DFT results

At the DFT (LDA) level, monoclinic WO3 (space group No. 9) (remark: doubtful: it includes the strain energy of another functional's geometry) shows a ΔHf of -2.51 eV atom⁻¹. As measured, WO3 (monoclinic, P21/c) has a formation enthalpy of -842.7 kJ/mol (298 K). At the DFT (PBEsol) level, NiHf (space group P31m) shows a ΔHf of -0.44 eV atom⁻¹. Experiment gives NiHf (Cmcm) a formation enthalpy of -96.7 kJ/mol, or -0.501 eV per atom (by direct synthesis calorimetry). At the rVV10 level, FeCoNi3Pt3 (space group C2/m) (remark: doubtful: it includes the strain energy of another functional's geometry) shows a ΔHf of -0.07 eV atom⁻¹. According to DFT (r2SCAN), a free-standing 2D crystal of monoclinic PbSnS2 (space group No. 14) (1 layer) (remark: doubtful: it includes the strain energy of another functional's geometry) has a ΔHf of -0.53 eV atom⁻¹. According to MACE-MPA-0 (machine-learned potential), orthorhombic BaPdZn2 (space group No. 63) has a ΔHf of -0.45 eV atom⁻¹. According to TPSS, orthorhombic K2PtI2Br2 (space group No. 65) (remark: doubtful: it includes the strain energy of another functional's geometry) has a ΔHf of -1.07 eV atom⁻¹. According to hybrid DFT (HSE06), trigonal La2PdAl6 (space group No. 164) (remark: doubtful: it includes the strain energy of another functional's geometry) has a ΔHf of -0.62 eV atom⁻¹. At the mBEEF level, monoclinic ZrSnS4 (space group No. 4) (remark: doubtful: it includes the strain energy of another functional's geometry) shows a ΔHf of -0.90 eV atom⁻¹.